Computed values

compound	space group	system	method	remark	total magnetic moment per atom [μB per atom]	observed
L10 FePt	P4/mmm	(110) surface, 5.7 Å film	DFT-LDA	-	1.71	-
ordered MnSi₀.₅Ge₀.₅	P2₁	-	r2SCAN meta-GGA	-	1.03	MnSi0.5Ge0.5 (alloy, B20 cubic chiral, P213): saturation moment per atom = 0.5 μB (high-field magnetization)
HfVS4	P2/m	sheet, 1 layer	GGA-PBE	-	0.17	-
Gd-Pt compound GdPt₃	Pm3̄m	(111)-oriented surface, film thickness 9.4 Å	r2SCAN meta-GGA	-	1.78	-
Ti₂CrN₃ (titanium chromium nitride)	I4/mmm	(110)-oriented surface, film thickness 6.3 Å	DFT-LDA	-	0.42	-
AgTiGe (silver titanium germanide)	-	(10-10) film, roughly 12 angstroms thick, using the ordered phase's crystallographic axes	GGA-PBE	-	0.13	-
Pd-Ni compound PdNi₂	P3̄m1	(112̄0)-oriented surface, film thickness 6.6 Å	r2SCAN meta-GGA	-	0.67	-
CrBr2	C2/m	sheet, 4 layers	HSE06 hybrid DFT	not the ground state	1.33	-
ε-Fe₃Ge(0001) slab	-	film thickness 6.2 Å	DFT-LDA	-	1.54	-
Ni-Fe compound NiFe	-	(101) film, ≈10 Å thick, Fe → Mn substitution at the outermost Fe sites	DFT-LDA	-	1.65	-
B2 NiMn	Pm-3m	-	GGA-PBEsol	-	2.16	-
Ir3NiPt2Cu3	P31m	-	GGA-PBE	-	0.19	-
Mn-Co-Al compound MnCoAl₂	-	(110) film, ≈8 Å thick, Al → Sn substitution at the outermost Al sites	optB86b-vdW	-	0.53	-
CrSb (chromium antimonide)	-	(10-10) film, ≈10 Å thick, Sb → P substitution at the outermost Sb sites	GGA-PBE	-	1.46	-
MnNbAs2	P-3m1	(11-20) surface, 5.1 Å film	GGA-PBEsol	-	0.91	-
TiCo₂InN (titanium cobalt indium nitride)	P4/mmm	-	HSE06 hybrid DFT	-	0.80	-